DFT results

orthorhombic TaSi (space group Cmcm, #63)
functional: r²SCAN+rVV10+SOC
volume: 15.0 Å³ per atom

tetragonal ZnAuYLa (space group P4mm, #99)
functional: DFT-HSE06
volume: 25.0 Å³ per atom

orthorhombic SiH$_3$I (space group Cmc2$_1$, #36), at 4 gigapascals
functional: DFT (LDA)
remark: doubtful: it relaxed to a cell whose proportions differ from the given one's by over 8%
volume: 13.6 Å³ per atom
experimental value: SiH3I (P21/c) at ambient pressure: volume 19.59 Å³/atom (diffraction)

tetragonal YLa$_2$Al (space group P4mm, #99)
functional: DFT-r2SCAN
volume: 31.1 Å³ per atom

orthorhombic Zn$_3$SnSSe$_3$ (space group Pmm2, #25)
functional: DFT-PBEsol
volume: 24.4 Å³ per atom

Hf4C3N (space group Cmmm)
functional: DFT (LDA)
volume: 11.8 Å³ per atom

orthorhombic AlGaNiRu (space group Pmmm, #47)
functional: DFT-PBEsol
volume: 12.5 Å³ per atom

orthorhombic Zn$_2$Mg$_2$S$_3$Te (space group Amm2, #38), at 4 gigapascals
functional: r²SCAN+rVV10
volume: 21.8 Å³ per atom

orthorhombic Be$_4$SO$_3$ (space group Amm2, #38), (001) plane strained biaxially by -1%
functional: optB86b-vdW
volume: 8.9 Å³ per atom

rhombohedral Ti$_3$N (space group R$\bar{3}$c, #167)
functional: PBEsol+U
volume: 14.3 Å³ per atom

tetragonal Al$_2$NiMo (space group P4/mmm, #123)
functional: optB88-vdW
volume: 13.9 Å³ per atom

tetragonal Ru$_2$BaBGe$_2$ (space group P4/mmm, #123)
functional: DFT-r2SCAN
volume: 18.5 Å³ per atom

CaMgSb (space group I4/mmm)
functional: optB88-vdW
volume: 26.8 Å³ per atom

tetragonal InAuNi$_2$ (space group P4/mmm, #123)
functional: DFT-HSE06
volume: 14.4 Å³ per atom

tetragonal Sr$_5$TeSe$_4$ (space group I4/mmm, #139), at 1 gigapascals
functional: TM
volume: 31.0 Å³ per atom

trigonal GaInPAs (space group P3m1, #156)
functional: HISS
volume: 23.8 Å³ per atom

trigonal Bi$_2$CaO$_6$ (space group P$\bar{3}$1m, #162), (0001) plane strained biaxially by +0.5%
functional: DFT-PBEsol
volume: 14.8 Å³ per atom

monoclinic Au$_3$Na$_2$CsBr$_6$ (space group C2/m, #12)
functional: DFT-r2SCAN
volume: 38.6 Å³ per atom

tetragonal Ni$_2$RhTa (space group P4/mmm, #123)
functional: TM
volume: 12.8 Å³ per atom

monoclinic InAuTe$_4$ (space group C2/m, #12), (001) plane strained biaxially by -1.5%
functional: DFT-r2SCAN
volume: 29.7 Å³ per atom

monoclinic Cu$_2$CaSeS (space group C2/m, #12)
functional: DFT-r2SCAN
volume: 18.3 Å³ per atom

MgHgZnSe3 (space group P3m1), -3% biaxial strain in the (11-20) plane
functional: DFT-r2SCAN
volume: 25.3 Å³ per atom

1T-PdTe$_2$, uniaxially strained by +2% along [11$\bar{2}$0]
functional: DFT-r2SCAN
volume: 25.3 Å³ per atom
experimental value: unstrained PdTe2 (P-3m1): volume 23.90 Å³/atom (113 K, diffraction)

tetragonal MgGeP$_2$ (space group P$\bar{4}$m2, #115), uniaxially strained by -1.5% along [100]
functional: HSE03
volume: 21.7 Å³ per atom

tetragonal Ca$_3$PIBr$_2$ (space group P4/mmm, #123)
functional: optB88-vdW
volume: 30.1 Å³ per atom

trigonal PbCdSeTe (space group P3m1, #156), at 3 gigapascals
functional: vdW-DF3-opt1
volume: 30.3 Å³ per atom

cubic Na$_3$TeF (space group Pm$\bar{3}$m, #221), at 6 gigapascals
functional: r²SCAN+D4
volume: 17.7 Å³ per atom

tetragonal GaSc$_2$N$_3$ (space group I4/mmm, #139)
functional: DFT-HSE06
volume: 10.8 Å³ per atom

triclinic K$_6$B$_2$SbAsP$_2$ (space group P1, #1)
functional: DFT-r2SCAN
volume: 31.6 Å³ per atom

rhombohedral Zr$_3$N$_2$ (space group R$\bar{3}$m, #166), uniaxially strained by +2.4% along [1$\bar{1}$00]
functional: DFT-HSE06
volume: 14.6 Å³ per atom

tetragonal Sn$_3$RhCa (space group I4mm, #107)
functional: DFT-PBEsol
volume: 24.5 Å³ per atom

IrC2 (space group Immm)
functional: DFT-HSE06
volume: 9.9 Å³ per atom